Computed values

rutile FeF2 (P42/mnm) (+2% biaxial strain in the (001) plane) was studied in rSCAN, where its largest spin moment on one atom equals 3.437 μB. As measured, unstrained FeF2 (P42/mnm) has an ordered moment of 4 μB (for Fe, 23 K). Within PBE+U, EuRh2SiP (I4/mmm) is found to have a largest spin moment on one atom of 6.650 μB. Within DFT-r2SCAN, RbLi₇Mn₂O₆ (C2/m) is found to have a largest spin moment on one atom of 4.300 μB. CuGa₂O₄ (Fd-3m) was studied in revPBE (remark: not the ground state), where its largest spin moment on one atom equals 0.565 μB. TiVO₄ (Cm) (+2.4% biaxial strain parallel to (010), zero out-of-plane strain) was studied in PBEsol+U, where its largest spin moment on one atom equals 1.051 μB. α-FeSO4 (Cmcm) (-1.2% uniaxial strain along [100]) was studied in PBE+U, where its largest spin moment on one atom equals 3.618 μB. In experiments on unstrained FeSO4 (CrVO4 type, Cmcm), the ordered moment is 4.1 μB (for Fe). Within DFT-r2SCAN, Cr2O3 (R-3c) is found to have a largest spin moment on one atom of 2.291 μB. Measurements on Cr2O3 (R-3c) find an ordered moment of 2.48 μB (for Cr, spherical neutron polarimetry). Within PBE+U, AgV₃O₂F₆ (P2₁/c) is found to have a largest spin moment on one atom of 1.950 μB. Within PBE+U, LiMnSnO₄ (Imma) is found to have a largest spin moment on one atom of 3.880 μB. Within DFT-PBE, RbVCl₃ (P6₃/mmc) (+0.75% equibiaxial strain in (0001)) is found to have a largest spin moment on one atom of 2.606 μB, an energy relative to the unstrained cell of 0.130 meV/atom and a mean in-plane stress, positive in tension of 0.240 GPa. When unstrained RbVCl3 (P63/mmc) is measured, the ordered moment is 2.31 μB (for V, extrapolated to 0 K, by neutron scattering). Within PBE+U, Li₃Mn₂Ni₂O₈ (P-1) is found to have a largest spin moment on one atom of 3.150 μB. Within DFT-r2SCAN, Na2Co2SeO6 (C2/m) is found to have a largest spin moment on one atom of 2.660 μB. CrPtO₂ (C2/m) (+2% equibiaxial strain in (010)) was studied in DFT-PBE, where its largest spin moment on one atom equals 2.614 μB. eta-W₃Co₃C was studied in DFT-PBE, where its largest spin moment on one atom equals 1.060 μB. Within DFT-r2SCAN, MgFeCr₄O₈ (Imm2) (-1.5% axial strain in the [100] direction) is found to have a largest spin moment on one atom of 3.564 μB. Within LDA (VWN), a free-standing 2D crystal of VTe₂ is found to have a largest spin moment on one atom of 0.841 μB. YFe2SiC (Cmcm) was studied in DFT-PBE, where its largest spin moment on one atom equals 0.700 μB. Within PBE+U, Eu3Co5Ni3Zn4 (P63mc) is found to have a largest spin moment on one atom of 6.760 μB. Pb₂TiTaO₆ (P4/mmm) (-1% axial strain in the [100] direction) was studied in DFT-PBE (remark: doubtful), where its largest spin moment on one atom equals 0.463 μB. Within DFT (LDA), VCl2 (C2/m) (+3% shear strain between [010] and [001]) is found to have a largest spin moment on one atom of 2.739 μB, an energy relative to the unstrained cell of 0.655 meV/atom and a shear stress of 0.378 GPa. CdNi₂S₂O₁₀ (Fddd) was studied in PBE+U, where its largest spin moment on one atom equals 1.770 μB. Co3O4 (Fd-3m) was studied in WC, where its largest spin moment on one atom equals 2.060 μB. As measured, it has an ordered moment of 3.26 μB (spinel, powder, for Co, 4.2 K, neutron diffraction). Within HSEsol, CrNbO₄ (I-4m2) (+1% equibiaxial strain in (110)) is found to have a largest spin moment on one atom of 2.890 μB. Within DFT-r2SCAN, CrWO₅ (P4/n) is found to have a largest spin moment on one atom of 2.290 μB. double perovskite Ba₂GdSbO₆ was studied in PBE0, where its largest spin moment on one atom equals 6.835 μB. CsRbMnF₆ (F-43m) was studied in DFT-PBEsol, where its largest spin moment on one atom equals 2.697 μB. Within PBE+U, Fe₄B₃C₃O₁₅ (R3) is found to have a largest spin moment on one atom of 4.330 μB. TaW₂ReSe₈ (Pmm2) was studied in DFT (LDA) (remark: doubtful), where its largest spin moment on one atom equals 0.002 μB. Within DFT-HSE06, Sr2TiRuO6 (P4/mmm) (at 4.5 GPa) is found to have a largest spin moment on one atom of 1.432 μB. La2Mn2In (P4/mbm) was studied in DFT-PBE, where its largest spin moment on one atom equals 3.190 μB. Within DFT-PBEsol, a free-standing 2D crystal of HfMoS₄ (remark: doubtful) is found to have a largest spin moment on one atom of 0.000 μB. Within DFT-r2SCAN, V₂Ir₂O₇ (Fd-3m) is found to have a largest spin moment on one atom of 1.870 μB.